DFT results

formula	symmetry	case	expt.	theory	remark	highest optical phonon frequency at Γ [cm⁻¹]
hexagonal Pt1 Rh1 Ti2 Zn2	P-6m2, no. 187	-	-	DFT-r2SCAN	without LO-TO splitting	286
PtPdTe3S	P3m1	-	-	rVV10	without LO-TO splitting	227
Cd4Hg2S3TeSe2	Cm	-1.2% biaxial strain in the (001) plane	-	DFT-PBEsol	without LO-TO splitting	286
delta-Al3Ni2	-	-1% uniaxial strain along [11-20]	-	MEAM (force field)	without LO-TO splitting	430
hexagonal Pd2 Sc1 Zn3	P6/mmm, no. 191	-	-	DFT-PBEsol	without LO-TO splitting	293
trigonal Cd1 Se3 Te1 Zn3	P3m1, no. 156	-	-	WC	without LO-TO splitting	242
Ti2Ru3Al	P4/mmm	+3.6% biaxial strain in the (001) plane, other dimensions held	-	DFT-PBEsol	without LO-TO splitting	347
BaPdInAl	R3m	-	-	PET-OMat-S (machine-learned potential)	without LO-TO splitting	257
Na2LiTaS4	P-42m	+2% uniaxial strain along [100], other dimensions held	-	DFT-PBEsol	without LO-TO splitting	441
rhombohedral Br2 Cs1 Tl1	R-3m, no. 166	-	-	DFT-r2SCAN	without LO-TO splitting	89
tetragonal K2 Na2 Se1 Te1	P4mm, no. 99	-	-	PET-OMat-S (machine-learned potential)	without LO-TO splitting	190
rhombohedral Mo2 V3	R-3m, no. 166	-2.25% uniaxial strain along [0001]	-	DFT-PBEsol	without LO-TO splitting	278
orthorhombic B2 Ga1 P3	Imm2, no. 44	-	-	DFT (LDA)	without LO-TO splitting	754
rhombohedral Mg2 S3 Te1 Zn2	R3m, no. 160	-0.75% biaxial strain in the (0001) plane	-	DFT-HSE06	without LO-TO splitting	398
tetragonal S1 Sc2	I4/mmm, no. 139	-	-	DFT-HSE06	without LO-TO splitting	315
cubic Co3 Hf1	Pm-3m, no. 221	-	-	DFT-HSE06	doubtful: the run may have ended in a false, metastable or unconverged electronic or spin state; without LO-TO splitting	235
tetragonal Ga1 In1 La2	P4/mmm, no. 123	-	-	DFT-r2SCAN	without LO-TO splitting	120
tetragonal B1 Ni1 Sc1 Zn2	P4/mmm, no. 123	-	-	DFT-PBEsol	without LO-TO splitting	636
rhombohedral Cd1 Hg1 Se2	R3m, no. 160	-	-	PET-OMAD-S (machine-learned potential)	without LO-TO splitting	185
trigonal Ca2 F6 Mg1	P-31m, no. 162	-1.5% uniaxial strain along [0001]	-	DFT-r2SCAN	without LO-TO splitting	440
hexagonal Mo1 S2 Se2 Sn1	P-6m2, no. 187	on the lattice of TiMoS2Se2	-	rVV10	without LO-TO splitting	370
trigonal Bi2 Sr3	P-3m1, no. 164	-	-	DFT-r2SCAN	without LO-TO splitting	122
orthorhombic F6 O2 P1 Pt1	Cmmm, no. 65	-	-	HSE06+D3(BJ)	without LO-TO splitting	1580
monoclinic Bi1 La1 O2 Se1	P21/m, no. 11	-	-	MACE-MPA-0 (machine-learned potential)	without LO-TO splitting	392
trigonal Al3 As2 Ga1 N2	P3m1, no. 156	on the lattice of GaAl3N2P2	-	DFT-r2SCAN	without LO-TO splitting	739
orthorhombic S5 Sn1 Zn4	Imm2, no. 44	-	-	MACE-MPA-0 (machine-learned potential)	without LO-TO splitting	298
orthorhombic Ag1 Al1 O2	Pna21, no. 33	-	Ag1 Al1 O2 (3-layer polytype, R-3m): highest zone-centre phonon = 711 cm⁻¹ (powder, Raman)	DFT-HSE06	without LO-TO splitting	866
CuInSiS4	I-4	-	-	DFT-r2SCAN	without LO-TO splitting	521
trigonal Mg1 O6 Sn1 Te1	P312, no. 149	-	-	DFT-PBEsol	without LO-TO splitting	654
SrCd5	P6/mmm	-	-	DFT-HSE06	without LO-TO splitting	133
tetragonal Ge1 P4 Pb2 Sn1	I-4, no. 82	-	-	DFT-PBEsol	without LO-TO splitting	351
monoclinic As1 Cd2 Cl1 I2 Mg1	Pm, no. 6	on the lattice of MgZn2AsClI2	-	DFT-PBEsol	without LO-TO splitting	331